Calculated properties

Formula & Symmetry & System & Functional & Remark & Result & observed \\
\hline
TiNb4S9 (0001) & P63/mmc, no. 194 & slab: large & learned potential, on a structure that it relaxed and DFT didn't & - & MLIP adsorption energy of H (MLIP-relaxed structure, no DFT relaxation) -0.27 eV; MLIP adsorption energy of N (MLIP-relaxed structure, no DFT relaxation) -0.23 eV; hydrogen adsorption energy minus nitrogen adsorption energy from a machine-learning force field (MLFF), on an MLFF-optimised structure not optimised by DFT -0.04 eV & - \\
Cs2MgZrO4 & I-4, no. 82 & - & r²SCAN & - & magnetic moment per atom 0.00 Bohr magnetons per atom & - \\
Cu2Al2Ge & P-3m1 & - & r²SCAN & - & mass density 5.56 g/cm^3; energy relative to the most stable decomposition products 226 meV/atom; E_coh 3.74 eV per atom; density of states at the Fermi level 0.35 per eV per atom & - \\
ThHfO4 & I41/a & O vacancy & r2SCAN, against HSE06's band edges & - & O vacancy donor level below the CBM 2.13 eV; acceptor ionisation energy (E_A − E_V) 5.27 eV; ionization energy of the deepest defect level, measured from the nearer band edge 2.59 eV & - \\
NiPtZn2 & P4/mmm, no. 123 & - & r²SCAN & - & bulk modulus K 182 GPa & - \\
Ti6CN3 & P21/m & (20-1) surface & r²SCAN & - & work function Φ 4.08 eV & - \\
Th2TeSe3 & Pmn21, no. 31 & - & HSE06 & - & calculated bandgap 0.64 eV & - \\
Ti15Sn4WO40 (110) & P1, no. 1 & - & r²SCAN & may be polar & specific surface energy 1.07 J m⁻² & - \\
Mg2PdO4 & Imma, no. 74 & - & r2SCAN+rVV10 & - & bulk modulus K 157 GPa & - \\
MgMo3Te4 & P-1, no. 2 & - & r²SCAN & - & bulk modulus K 47 GPa & - \\
TiRu2OsAl2 & Pmma, no. 51 & - & r²SCAN & - & volume per atom 13.7 A^3/atom & - \\
Ba6Lu3Cu4InO10Se4 & Cm, no. 8 & - & r²SCAN & - & ΔE_f -2.42 eV per atom & - \\
V2W2O11 (0001) & R-3m, no. 166 & - & r2SCAN+rVV10 & - & semilocal ionization energy 9.09 eV; χ (semilocal DFT) 7.30 eV & - \\
Pt2Ga3 & P-3m1, no. 164 & elements: metals & r²SCAN & - & formation energy E_f of the most favorable swap defect between two different elements 1.69 eV & - \\
Pt2TlIn & P-6m2, no. 187 & - & r²SCAN & - & ΔE_f -0.40 eV per atom & - \\
Ni6V2O9 & C2/m & (310) surface & r²SCAN & - & ionization potential 3.73 eV & - \\
ZnH(OH) & P3m1, no. 156 & - & r²SCAN & - & ΔE_f -0.73 eV per atom & - \\
WIrSi & Pnma, no. 62 & - & r²SCAN & - & largest site-resolved magnetic moment 0.35 Bohr magnetons; magnetization 0.00 T; absolute DOS spin polarization at E_F 0.00 %; energy gain of the FM state over the most stable alternative spin configuration -17 meV per magnetic atom & - \\
LuSc3Al8 & R3m, no. 160 & - & r²SCAN & - & ΔE_f -0.53 eV per atom & - \\
In4GaAs5 & R3m, no. 160 & - & r2SCAN+rVV10 & - & volume per atom 27.0 A^3/atom & - \\
Y4NiTe3 (121) & P2/c, no. 13 & - & RPBE & - & E_ad of H using RPBE -0.86 eV; E_ad of N using RPBE -1.89 eV; ΔE_H* − ΔE_N* (RPBE) 1.03 eV & - \\
SrBi2Se4 & Pnma, no. 62 & - & r2SCAN+rVV10 & - & ΔE_f -0.99 eV per atom & - \\
Zr2TaSi2 & Immm, no. 71 & - & r²SCAN & - & ΔE_f -0.74 eV per atom & - \\
AuScHf2N2 (10-10) & P63/mmc, no. 194 & - & LDA & - & specific surface energy 1.82 J m⁻² & - \\
Ti5MoN6 & P4/mmm, no. 123 & neutral missing nitrogen atom, N-rich limit & r²SCAN & - & formation energy E_f -0.48 eV & - \\
Ag3BiCl6 & R-3, no. 148 & lead on the bismuth site & r2SCAN, against HSE06's band edges & - & dopant acceptor level above the VBM 0.93 eV; ionization energy of the deepest defect level, measured from the nearer band edge 0.93 eV & - \\
Y2Hf2N3F2 (0001) & R-3m, no. 166 & - & r²SCAN & - & specific surface energy 0.08 J m⁻² & - \\
Cs2Pd3S4 & Fmmm & - & PBEsol & - & volume per atom 26.0 A^3/atom & Cs2Pd3S4 (C2/m): volume 25.94 Å³/atom (diffraction) \\
Rb3NaRuBr6 & R-3c, no. 167 & - & r2SCAN+rVV10 & - & mass density 4.19 g/cm^3; energy relative to the most stable decomposition products 48 meV/atom; E_coh 3.22 eV per atom & - \\
FeCo2Si3 & P212121, no. 19 & - & r²SCAN & - & volume per atom 10.8 A^3/atom & - \\
La5Si4 & Pnma & - & r²SCAN & the magnetic order is undecided & largest site-resolved magnetic moment 0.13 Bohr magnetons; magnetization 0.04 T; absolute DOS spin polarization at E_F 42 % & - \\
Ag8PbMg16CdGa6S32 & P-42m, no. 111 & carriers: electrons & HSE06 & - & effective mass m* of electrons along the axis of smallest mass from the HSE06 hybrid functional 1.61 m_e; m_e* (HSE06, heaviest direction) 1.94 m_e; assured electron density-of-states effective mass (HSE06) 1.05 m_e; HSE06 Fermi surface complexity factor for electrons 0.6; assured HSE06 conduction-band complexity factor 0.4; minimum vertical separation between the two lowest conduction bands near the CBM (HSE06) 1.42 eV & - \\